Q: What does mBEEF give for the (11-20) face of HgZn2S3 [R3m] (slab thickness = 7.8 Å)?
A: The theoretical band-gap energy is 2.21 eV.

Task: estimate the hybrid DFT (HSE06) result for the (101) surface of PtAl4Ge [P4/mmm] (3.4 Å film).
Answer: theoretical band-gap energy 0.00 eV

Q: What does hybrid DFT (HSE06) give for Rb2Se5 [C2/m]?
A: The theoretical band-gap energy is 1.73 eV.

Q: What does DFT (PBEsol) give for a film with its surfaces parallel to the (100) planes of Co3Pt4Ni2 (thickness: approx. 8 Å, indexing: ordered cell, substitution: Cu for outermost Pt)?
A: The theoretical band-gap energy is 0.00 eV.

Q: What does r2SCAN+D3(BJ) give for Ac2SiBr2 [P-3m1]?
A: The theoretical band-gap energy is 0.66 eV.

Task: estimate the hybrid DFT (HSE06) result for ZrPtPd2 [P4/mmm].
Answer: theoretical band-gap energy 0.00 eV

Q: What does hybrid DFT (HSE06) give for the (001) face of LaNiGe2 [Pnma] (slab thickness = 10.5 Å)?
A: The theoretical band-gap energy is 0.00 eV.

Q: What does BEEF-vdW give for the (101) face of Ni2AuIn2 [P4/mbm] (slab thickness = 12.0 Å)?
A: The theoretical band-gap energy is 0.00 eV.

Q: What does DFT-LDA give for the (0001) face of Co2AgSn4 [R-3m] (slab thickness = 9.0 Å)?
A: The theoretical band-gap energy is 0.00 eV.

Task: estimate the hybrid DFT (HSE06) result for a (110) film of Pt8Pd (about 12 Å thick ({100} on the underlying cubic axes), with Ni for the outermost Pt).
Answer: theoretical band-gap energy 0.00 eV

Experiment gives bulk Cd2ZnSe3 (alloy, P63mc) a band gap of 1.99 eV (295 K, photoluminescence).
Task: estimate the r2SCAN+rVV10 result for the (11-20) face of Cd2ZnSe3 [P3m1] (slab thickness = 8.4 Å).
Answer: theoretical band-gap energy 1.92 eV

Q: What does r2SCAN0 give for LiCu2AgCl4 [I-4]?
A: The theoretical band-gap energy is 3.69 eV.

Q: What does hybrid DFT (HSE06) give for the (11-20) face of HfAuZn4 [P6/mmm] (slab thickness = 6.4 Å)?
A: The theoretical band-gap energy is 0.00 eV.

Q: What does DFT (r2SCAN) give for Ta3Mo3C5N [P2]?
A: The theoretical band-gap energy is 0.00 eV.

Task: estimate the hybrid DFT (HSE06) result for CsThS2F [P2_1/m].
Answer: theoretical band-gap energy 3.96 eV

Q: What does DFT (PBEsol) give for the (10-10) face of dihafnium silicide [P-62m] (slab thickness = 18.8 Å)?
A: The theoretical band-gap energy is 0.00 eV.

Q: What does hybrid DFT (HSE06) give for the (11-20) surface of In3Al2PSb4 [R3m] (6.6 Å film)?
A: The theoretical band-gap energy is 0.84 eV.

Q: What does HSE03 give for Y3CoTe [P21/m]?
A: The theoretical band-gap energy is 0.00 eV.

Task: estimate the hybrid DFT (HSE06) result for the (001) face of YbPdZn [Pnma] (slab thickness = 15.6 Å).
Answer: theoretical band-gap energy 0.00 eV

Q: What does DFT (PBEsol) give for Ni4Al [Imma]?
A: The theoretical band-gap energy is 0.00 eV.

Q: What does DFT (r2SCAN) give for ordered Mg0.75Cd0.25S [P-43m]?
A: The theoretical band-gap energy is 3.29 eV.

Task: estimate the HSE12 result for Be4Sn4P4BiSb3 [P1].
Answer: theoretical band-gap energy 0.78 eV

Q: What does r2SCAN-L give for the (100) surface of Sn2HgBi2 [P-1] (8.8 Å film)?
A: The theoretical band-gap energy is 0.00 eV.

Task: estimate the HSEsol result for the (110) face of CaSn2S3 [I4/mmm] (slab thickness = 11.4 Å).
Answer: theoretical band-gap energy 1.95 eV